Formula & Space group & System & Theory & Remark & Result & observed \\
\hline
CuH$_{2}$OCl & Pmma & - & GGA-PBEsol & - & energy of formation -0.73 eV per atom & - \\
Na2Hg2GeSn & P-6m2 & - & PBEsol+SOC & without LO-TO splitting & top optical phonon 185 cm⁻¹ & - \\
C$_{12}$H$_{12}$N$_{2}$S$_{2}$ & P$\bar{1}$ & at 3 GPa & HSE06+D3 & - & calculated band gap 3.17 eV & - \\
YCoGa$_{5}$ & P4/mmm & on the lattice of UCoGa5 & DFT-LDA & - & density of states within about 0.2 eV of the Fermi level 0.259 states/eV per atom & - \\
TiFeNiZn & F$\bar{4}$3m & on the lattice of TiFeNiAl & PET-OMat-S (machine-learned potential) & - & shear modulus (Hill average) 73.80 GPa; Young's modulus (Hill average) 191.4 GPa; elastic constant C11 221.9 GPa; elastic constant C12 124.9 GPa; elastic constant C44 97.84 GPa; Poisson's ratio (Hill average) 0.297 & - \\
W$_{2}$Ru$_{5}$Pt & Amm2 & - & PET-OMat-S (machine-learned potential) & - & bulk modulus 284 GPa & - \\
SrLa$_{2}$Ag$_{3}$Au$_{3}$ & P$\bar{6}$2m & - & PET-OMat-S (machine-learned potential) & without LO-TO splitting & top optical phonon 153 cm⁻¹ & - \\
tungsten(VI) dioxydibromide & P4/mmm & - & mBEEF & - & volume 24.7 Å³ per atom & - \\
La$_{3}$Au$_{3}$Al$_{4}$Ga$_{2}$ & Cm & +1.8% shear strain between [001] and [010] & GGA-PBEsol & - & density of states within about 0.4 eV of the Fermi level 0.519 states/eV per atom; energy relative to the unstrained cell 0.627 meV/atom; shear stress 0.504 GPa & - \\
Zr8In4Cd3Ga & I4/mmm & - & GGA-PBEsol & - & volume 20.6 Å³ per atom & - \\
CaCoRuGe$_{2}$ & C2 & - & r²SCAN & - & energy of formation -0.49 eV per atom & - \\
Co$_{6}$InGa$_{3}$Al$_{2}$ & Cm & - & SevenNet-l3i5 (machine-learned potential) & - & lowest optical phonon at the zone centre (negative if imaginary) 92.58 cm⁻¹ & - \\
Sc$_{4}$IrAu$_{2}$Zn & R$\bar{3}$m & - & r²SCAN & - & volume 18.5 Å³ per atom & - \\
TiO & P-62m & -0.75% biaxial strain in the (0001) plane & r²SCAN & - & volume 10.2 Å³ per atom & unstrained TiO (Fm-3m): volume = 9.89 Å³/atom (diffraction) \\
Ti$_{3}$SbO$_{2}$ & P$\bar{3}$m1 & at 3 GPa & GGA-PBEsol & - & volume 12.4 Å³ per atom & - \\
YIn$_{3}$Ge$_{4}$O$_{14}$ & R$\bar{3}$m & - & MACE-MPA-0 (machine-learned potential) & - & volume 11.1 Å³ per atom & - \\